DFT results

compound & symmetry & theory & remark & result & lab value \\
\hline
ordered GeTe0.75Se0.25 & No. 160 & HSEsol & - & V/N 26 Å^3/atom & - \\
Ni3HfGe2 & No. 12 & r²SCAN, intrinsic part, bands filled at 300 K & without its moments & collinear spin Hall conductivity from r2SCAN with spins parallel to the spin current 166 ħ/e S/cm; spin Hall conductivity (r2SCAN) 93 ħ/e S/cm & - \\
Sc3GeTe2 & Fddd & DFT-r2SCAN & - & optical transmission window width above the lowest-energy plasmon 0.00 eV; width of the hyperbolic energy window 0.00 eV; chroma 3; CIELAB L* 68; CIE a* 0.00; colour coordinate b* 3 & - \\
(10-14)-oriented DyNaS2 surface & No. 166 & r²SCAN+rVV10 & - & surface energy 0.6 J m-2 & - \\
Ge2Te3 & C2 & HSE06+D3 & - & net spin moment 0.0 μB per atom & - \\
BiPd2 & No. 36 & r²SCAN, with independent particles & - & imaginary refractive index k of the film at 193 nm 1.78; optical constant n of the film at a wavelength of 193 nm 1.37; thickness for OD 3 at 193 nm 62 nm & - \\
ScMgGdO4 & No. 62 & DFT-r2SCAN & - & G-modulus 93 GPa; modulus of elasticity 234 GPa & - \\
Mg8Dy3 & No. 166 & r²SCAN+rVV10 & - & crystallographic density Dx 4.21 g/cm³; energy relative to competing phases 19 meV/atom; D(EF) 0.48 per eV per atom & - \\
ordered Ga0.5Al0.5Sb & No. 160 & Boltzmann equation in r²SCAN+rVV10 & - & relative coherence contribution to the lattice thermal conductivity at 300 K (BTE, r2SCAN) 0.00 %; ratio of largest to smallest principal lattice thermal conductivity at 300 K from the phonon Boltzmann equation at the r²SCAN level 1.08; minimum principal component of κph(300 K) from the BTE at the r²SCAN level 38.12 W/m-K; average phonon broadening relative to mode frequency at 300 K from the BTE with the r2SCAN functional 0.40 %; orientation-averaged phonon thermal conductivity at 300 K from r²SCAN Boltzmann transport calculations 40.16 W/m-K & - \\
(11-26)-oriented Bi2AsSe surface & No. 166 & r²SCAN+rVV10 & - & WF 4.3 eV & - \\
Cu2SrO2 & No. 141 & DFT-HSE06 & - & calculated bandgap 3.2 eV & band gap = 3.3 eV (tetragonal, direct) \\
(110)-oriented SnCdAsP surface & No. 24 & DFT-r2SCAN & - & surface energy 0.6 J m-2 & - \\
(01-13)-oriented anti-CdI2-type ditantalum carbide surface & - & DFT-r2SCAN & - & WF 4.1 eV & - \\
SnPtSe & No. 198 & r²SCAN+rVV10 & - & crystallographic density Dx 10.47 g/cm³; energy relative to competing phases 8 meV/atom; energy of cohesion 4.74 eV/atom & - \\
Mg4Ta2O9 & P21/c & DFT-HSE06 & without LO-TO splitting & maximum zone-center phonon frequency (no LO-TO splitting) 841 cm^-1 & Mg4Ta2O9 (P-3c1): highest zone-centre phonon = 823 cm⁻¹ (powder, 84 K, Raman scattering) \\
ordered In0.75Ga0.25Sb & No. 215 & HSEsol & - & heat of formation -0.2 eV/atom & - \\